Simulation summary

We ran DFT-PBEsol on glaserite-type K₁.₅Na₀.₅SeO₄ (P3̄m1) (+3% uniaxial strain parallel to [11̄00]) and found that its V/N is 16.2 A^3/atom. When unstrained K1.5Na0.5SeO4 (P-3m1) is measured, the volume is 16.29 Å³/atom (diffraction).
We ran PET-OMAD-S (machine-learned potential) on BiInPd₂ (Pmn2₁) and found that its Hill-averaged shear modulus G_H is 28.61 GPa, its VRH-averaged elastic modulus E is 78.72 GPa, its Hill-averaged Poisson ratio is 0.376, its longitudinal sound speed in the polycrystalline material is 3.538 km/s, its transverse elastic wave velocity in the polycrystal is 1.579 km/s and its Debye temperature Θ_D from the average sound velocity is 197.4 K.